Simulation summary

| Crystal | Symmetry | Case | observed | Method | Remark | Result |
|---|---|---|---|---|---|---|
| Mg5HgS4Se2 | P3m1 | -4.5% biaxial strain in the (11-20) plane | - | GGA-PBEsol | - | effective mass of electrons 0.19 mₑ |
| carbon dioxide (CO2) | P42/mnm | under an applied pressure of 2 GPa | - | LDA | - | softest optical mode frequency at q = 0 (negative if unstable) 149.6 cm⁻¹ |
| TaNb2W4Ti | R-3m | - | - | r²SCAN | - | elastic constant C33 316.1 GPa; elastic constant C44 86.80 GPa; Poisson's ratio (Hill) 0.358; polycrystalline P-wave velocity 4.798 km/s; S-wave velocity of the polycrystalline material 2.259 km/s; elastic-constant Debye temperature TD 296.8 K |
| Sr2CrTaO6 | P4/mbm | ferromagnetic | - | LAK | - | largest local magnetic moment (spin contribution) 2.763 Bohr magnetons |
| β-tellurium(IV) oxide | Pbca | under an applied pressure of 8 GPa | TeO2 (Pbca) at ambient pressure: optical gap 3.7 eV (optical absorption) | DD-r²SCANH | - | calculated band gap Eg 3.64 eV |
| AgCu4CoSn2 | Pmm2 | - | - | PET-OMat-S (machine-learned potential) | - | E_f 0.08 eV/atom |
| In3Ag2Co2Sb3 | P3m1 | - | - | PET-OMat-S (machine-learned potential) | - | Hill-averaged shear modulus GH 22.96 GPa; polycrystalline Young's modulus (Hill) 61.62 GPa; elastic constant C11 95.86 GPa; elastic constant C12 54.58 GPa; elastic constant C13 50.69 GPa; elastic constant C33 82.64 GPa |
| Sr3Ag2Zn2As4 | P-3m1 | - | - | HSE | doubtful: it includes the strain energy of another functional's geometry | E_f -0.83 eV/atom |
| ZnPb3Se2Te2 | R3m | - | - | r²SCAN+rVV10 | doubtful: it includes the strain energy of another functional's geometry | E_f -0.50 eV/atom |
| MnCo2Ge | Fm-3m | - | saturation moment per atom 1.25 μB (polycrystal, 4.2 K, magnetisation at 70 kOe) | TM | - | net magnetic moment μ 1.25 μB/atom |
| FePdB2 | Imma | alternating spin-up and spin-down (110) planes | - | GGA-PBEsol | - | net magnetic moment μ 0.00 μB/atom |
| LaAgIn4Ga2 | P4/mmm | - | - | GGA-PBEsol | - | E_f -0.30 eV/atom |